{"formula": "Zr2GeC MAX phase", "sg": "#194", "case": "biaxially strained by +0.75% in the (0001) plane", "xc": "PET-OMAD-S (machine-learned potential)", "cell volume per atom [Å^3/atom]": 16.3}
{"formula": "ordered Ga0.6Al0.4P0.4Sb0.6", "sg": "#119", "xc": "PBEsol", "cell volume per atom [Å^3/atom]": 25.1}
{"formula": "Ba3La6CoCu2", "sg": "#162", "xc": "MACE-MPA-0 (machine-learned potential)", "cell volume per atom [Å^3/atom]": 39.2}
{"formula": "Ni2MnGa", "sg": "#225", "xc": "WC", "cell volume per atom [Å^3/atom]": 11.8}
{"formula": "MnCu3Zn4", "sg": "#123", "case": "biaxially strained by +1.5% in the (100) plane", "xc": "PBEsol", "cell volume per atom [Å^3/atom]": 12.6}
{"formula": "ordered In0.6Al0.4Sb0.6As0.4", "sg": "#8", "case": "at 0.5 GPa", "xc": "PBEsol", "cell volume per atom [Å^3/atom]": 29.3}
{"formula": "Sc2AlNbO7", "sg": "C2/m", "case": "C2/m order with 0% unlike pairs", "xc": "optPBE-vdW", "cell volume per atom [Å^3/atom]": 13.6}
{"formula": "Cu2SiSe3", "sg": "#9", "xc": "PBEsol", "cell volume per atom [Å^3/atom]": 20.2}
{"formula": "NiAs-type TiSb", "sg": "P63/mmc", "xc": "r2SCAN+SOC", "cell volume per atom [Å^3/atom]": 22.0, "experimental value": "volume = 22.91 Å³/atom (diffraction)"}
{"formula": "Ca3WO6", "sg": "P21/c", "case": "-1.2% uniaxial strain along [100]", "xc": "PBEsol", "cell volume per atom [Å^3/atom]": 12.7, "experimental value": "unstrained Ca3WO6 (P21/c): volume = 12.91 Å³/atom (diffraction)"}
{"formula": "ordered Cu2SnSe0.5S0.5Te2", "sg": "#8", "xc": "r2SCAN", "cell volume per atom [Å^3/atom]": 26.2}
{"formula": "N", "sg": "#194", "case": "biaxially strained by +1% in the (0001) plane", "xc": "PET-OMat-S+D3(BJ) (machine-learned potential)", "cell volume per atom [Å^3/atom]": 21.8}
{"formula": "monoclinic ScOF", "case": "biaxially strained by +2% in the (001) plane", "xc": "PBEsol", "cell volume per atom [Å^3/atom]": 11.6, "experimental value": "unstrained ScOF (P21/c): volume = 11.46 Å³/atom (diffraction)"}
{"formula": "thortveitite-type Sc2Ge2O7", "sg": "C2/m", "case": "at 6 GPa", "xc": "CHGNet 0.3.0+D3(BJ) (machine-learned potential)", "cell volume per atom [Å^3/atom]": 12.0}
{"formula": "HfPtTe4", "sg": "#12", "xc": "rev-vdW-DF2", "cell volume per atom [Å^3/atom]": 28.7}
{"formula": "In2SbAs", "sg": "P-6m2", "case": "at 4 GPa", "xc": "r2SCAN", "cell volume per atom [Å^3/atom]": 24.5}